Calculated properties

Compound & Symmetry & System & Functional & Calculated widest gap in the density of states around E$_F$ [eV] & Calculated occupied-unoccupied gap [eV] & experiment \\
\hline
inverse spinel NiFe2O4 & Imma & Co substituting for Ni, 1 in 4 & r2SCAN & 0.367 & 0.000 & - \\
orthorhombic SSe$_3$W$_2$ & Pmm2 & - & revM11 & 5.303 & 5.303 & - \\
monoclinic Ca$_5$O$_6$Sr & C2/m & Bi replacing Ca (site 1 of 3), 1 of 15 replaced & LDA & 2.649 & 0.232 & - \\
PbVO3Cl & Pnma & - & HSE06 & 3.456 & 3.456 & band gap 2.25 eV (powder, diffuse reflectance) \\